r2SCAN+D4 predicts that RbC (P-62m) has a computed band gap of 3.8 eV.
r²SCAN gives In5P2N2Sb (Cm) an average volume per atom of 23 Å^3/atom.
MACE-MPA-0 (machine-learned potential) gives Hf2V2N3 (Imm2) a formation energy from the elements of -1.2 eV atom⁻¹.
HSE predicts that LaAgOSe (P4/nmm) (+2% strain along [001], no Poisson relaxation) has a softest optical mode frequency at q = 0 (negative if unstable) of 39.20 1/cm.
r²SCAN predicts that Al5P2As2Bi (R3m) (under biaxial strain of -1.5% in the (0001) plane, other dimensions fixed) has a DOS near EF (about ±0.2 eV) of 0.068 states/eV per atom, an energy relative to the unstrained structure of 5.811 meV atom⁻¹ and a mean biaxial stress (tension positive) of -2.737 GPa.
vdW-DF-cx predicts that Ga2AlB2P5 (R3m) has a formation energy from the elements of -0.2 eV atom⁻¹.
PBEsol+D3(BJ) predicts that SrPb2Br5Cl (Cm) (remark: doubtful) has a hole effective mass (harmonic mean over directions) of 2.694 m₀.
r²SCAN gives GaInAsBi (P3m1) a formation energy from the elements of -0.2 eV atom⁻¹.
r²SCAN gives Mg2LuZn4 (I4/mmm) a formation energy from the elements of -0.2 eV atom⁻¹.
HSE gives SrMgCu2Si2 (P-3m1) a computed band gap of 0.0 eV.
SevenNet-l3i5 (machine-learned potential) gives ZrCuIn (P6_3mc) (remark: doubtful: it relaxed to a cell whose proportions differ from the given one's by over 8%; without LO-TO splitting) a maximum zone-center phonon frequency (no LO-TO splitting) of 218 1/cm.
r2SCAN+D3(BJ) gives CaAgSeBr (R-3m) an electron effective mass of 0.36 m₀.
r2SCAN+D3(BJ)-ATM gives HfTi2SiC4 (P3m1) (under biaxial strain of +1.6% in the (0001) plane, other dimensions fixed) (remark: without LO-TO splitting) a maximum zone-center phonon frequency (no LO-TO splitting) of 809 1/cm.
TASK gives Mg4ZnSe5 (R-3m) a hole effective mass (harmonic mean over directions) of 0.648 m₀.
r2SCAN+D3(BJ) predicts that CaAl2S4 (R-3m) has an electron effective mass of 0.30 m₀.
HSE06+D3(BJ) gives Sb2Te (P4/nmm) (remark: without LO-TO splitting) a maximum zone-center phonon frequency (no LO-TO splitting) of 151 1/cm. As measured, Sb2Te (P-3m1) has a highest zone-centre phonon of 162 cm⁻¹ (film, Raman at room temperature).
GGA-PBEsol gives VCu5 (Cmmm) (remark: not the ground state) a softest optical mode frequency at q = 0 (negative if unstable) of 154.8 1/cm.
r2SCAN0 predicts that MgTe (R3m) ((0001) plane strained biaxially by +0.5%) (remark: doubtful: the k-mesh, or the interpolation on it, may be too coarse) has a computed band gap of 4.2 eV. Measurements on unstrained MgTe (F-43m) find a band gap of 3.5 eV (quoted in the Experimental column of Table 1).
HSE gives WZr3Si3Ge (Pm) (lattice fixed to that of WTi3Si3Ge) a DOS near EF (about ±0.2 eV) of 0.379 states/eV per atom.
SevenNet-l3i5 (machine-learned potential) predicts that SrPdCd (P-6m2) has a c44 of 15.38 GPa, a Poisson's ratio (Voigt–Reuss–Hill average) of 0.351, a polycrystalline longitudinal elastic wave velocity vl of 2.948 km/s, a polycrystalline transverse sound velocity of 1.413 km/s and a θD^el of 158.2 K.
GGA-PBEsol predicts that Ti5Pb (Cmmm) has a softest optical mode frequency at q = 0 (negative if unstable) of 111.2 1/cm.
BLYP predicts that BaPtZn2Si (I4mm) has a formation energy from the elements of -0.6 eV atom⁻¹.
r2SCAN+rVV10 predicts that CaSnCl4 (C2/m) (remark: doubtful) has a hole effective mass (harmonic mean over directions) of 1.110 m₀.
GGA-PBEsol gives Fr2WOCl5 (I4mm) ((001) plane strained biaxially by +3%) a computed band gap of 0.0 eV.
HSE predicts that ε-FeSi ((001) plane strained biaxially by +3%) has a computed band gap of 1.4 eV. Experiment gives unstrained FeSi (ε, B20, P213) a band gap of 0.06 eV.
HSE predicts that KNaCu2Se2 (P-3m1) has an average volume per atom of 22 Å^3/atom.
PET-MAD-S 1.6 (machine-learned potential) gives Sc3PtZn3Si2 (P-62m) (remark: without LO-TO splitting) a maximum zone-center phonon frequency (no LO-TO splitting) of 313 1/cm.
MACE-MPA-0+D3(BJ) (machine-learned potential) gives Cs3TlIn2O6 (C2/m) an average volume per atom of 18 Å^3/atom.
GGA-PBEsol predicts that L12 Pt3Ga has a DOS near EF (about ±0.2 eV) of 0.624 states/eV per atom and a Fermi velocity averaged over the Fermi surface of 3.592 10⁵ m/s.
vdW-DF gives LuInP2O8 (I-4m2) a formation energy from the elements of -2.5 eV atom⁻¹.
PET-OMat-S+D3(BJ) (machine-learned potential) gives chalcopyrite ZnSnAs2 (I-42d) (uniaxial strain ∥ [001]: -0.8%) (remark: without LO-TO splitting) a maximum zone-center phonon frequency (no LO-TO splitting) of 242 1/cm.
GFN1-xTB (tight binding) gives Ru7Rh (P-6m2) an average volume per atom of 14 Å^3/atom.